formula; symmetry; system; method; remark; result; experiment
Pb2HfTiO6; P4/mmm; -; PBE; -; calculated band gap 1.66 eV; -
CuF₂; Pbca, no. 61; +0.5% uniaxial strain parallel to [100]; r²SCAN+D3(BJ); -; "longest center-to-vertex distance in the F coordination polyhedron 1.907 Å; avg. transverse strain εT -0.207 %"; -
MoW2Se9; Cmmm; -; PBEsol; -; "ρ 5.122 g/cc; average nearest-neighbor distance 2.445 Å; cell length a 9.498 Å; cell parameter along the b axis 16.44 Å; c-axis length 4.876 Å; ⟨d⟩ from the Se site to its 2 NNs 2.451 Å"; -
MoSi₂Ti; Pmmm, no. 47; -; PET-MAD-S 1.6 (machine-learned potential); -; "Voigt–Reuss–Hill shear modulus 53.62 GPa; aggregate Young's modulus Y (VRH) 143.8 GPa; Hill-averaged Poisson ratio 0.341; polycrystalline longitudinal elastic wave velocity vl 6.162 km s⁻¹; transverse sound velocity vt of the polycrystalline aggregate 3.027 km s⁻¹; Debye temperature from elastic constants 418.1 K"; -
B₃Ga₂InN₆; P3m1, no. 156; P = 3 GPa; PBE; -; "cell length a 2.941 Å; c-axis length 14.85 Å; ρ 5.537 g/cc; average nearest-neighbor distance 1.686 Å; minimum first-shell distance around In 2.040 Å; longest center-to-vertex distance in the In coordination polyhedron 2.107 Å"; -
ordered PtGe₀.₅Si₀.₅; Pmc2₁, no. 26; -; PBE; -; "cell length a 3.688 Å; cell parameter along the b axis 6.098 Å; c-axis length 5.747 Å; ρ 12.61 g/cc; average nearest-neighbor distance 2.450 Å; minimum first-shell distance around Si 2.406 Å"; -
ordered W₀.₅Mo₀.₅N; P-3m1, no. 164; biaxially strained by +3.6% in the (0001) plane; PBEsol; -; "D(E) averaged from about 0.2 eV below to about 0.2 eV above EF 0.450 states/eV per atom; Fermi-surface average of vF 6.958 10⁵ m/s; elastic strain energy 50.56 meV per atom; mean in-plane stress σ∥ (positive = tensile) 22.05 GPa"; -
BrGe₂P; -; isolated sheet, uniaxial strain of -2.4% parallel to the shortest primitive vector; LDA; -; CBM effective mass 0.44 m_e; -
hcp Nb; P6₃/mmc, no. 194; -; PET-OMat-S (machine-learned potential); without LO-TO splitting; highest-frequency Γ mode without LO–TO splitting 237 cm-1; -
C₆Si₅Ta; Pm, no. 6; -; GFN1-xTB (tight binding); -; bulk modulus B 189 GPa; -
Ge₂Ni₃PdSi₂; Pm, no. 6; -1% uniaxial strain parallel to [100]; PBE; -; "D(E) averaged from about 0.2 eV below to about 0.2 eV above EF 0.301 states/eV per atom; elastic strain energy 0.762 meV per atom; uniaxial stress σ (positive in tension) -1.685 GPa"; -
O₃SiZn; R32, no. 155; -; SevenNet-0 (machine-learned potential); -; mean atomic volume 9.2 Å3/atom; O3SiZn (C2/c): volume 11.05 Å³/atom (diffraction)
AsCd₂Cl; P-6m2, no. 187; -; PBE; -; calculated band gap 0.00 eV; -
O₆RhSr₂V; Fm-3m, no. 225; -; PBE+U; -; mean atomic volume 12.0 Å3/atom; -
OSn; -; isolated sheet, uniaxial strain of +1.5% parallel to the shortest primitive vector; HSE06@PBE; -; calculated lowest direct band-gap energy E_dir 4.164 eV; -
MoO₃S₆W₂; Cmmm, no. 65; -; PBEsol; -; D(E) averaged from about 0.4 eV below to about 0.4 eV above EF 0.306 states/eV per atom; -
beta-GaSe; -; -; HSE06@PBE; -; calculated band gap 1.59 eV; band gap 2.0 eV
La₂LuO₆Y; Pm, no. 6; -2.4% uniaxial strain parallel to [010]; PBE; -; "cell length a 6.030 Å; cell parameter along the b axis 3.765 Å; c-axis length 6.599 Å; ρ 7.068 g/cc; average nearest-neighbor distance 2.295 Å; minimum first-shell distance around Y 2.219 Å"; -
Zn2SSe; R3m; at 3 GPa; MACE-MPA-0+D3(BJ) (machine-learned potential); -; mean atomic volume 20.3 Å3/atom; -
SeTeZr; -; isolated sheet, in-plane εxx = εyy = +2%; PBEsol; -; D(E) averaged from about 0.2 eV below to about 0.2 eV above EF 0.145 states/eV per atom; -
CSi₆Sn; R3m, no. 160; -; PBEsol; -; mean atomic volume 18.6 Å3/atom; -
AlMnRuTa; F-43m, no. 216; biaxially strained by -1.5% in the (001) plane; r2SCAN; -; total magnetic moment per atom 0.25 μB/atom; -
Al₂NP; P-4m2, no. 115; biaxially strained by +2.4% in the (110) plane; PET-OMAD-S (machine-learned potential); without LO-TO splitting; highest-frequency Γ mode without LO–TO splitting 507 cm-1; -
Nb2WTiO8; Pm; -; SevenNet-l3i5 (machine-learned potential); without LO-TO splitting; highest-frequency Γ mode without LO–TO splitting 593 cm-1; -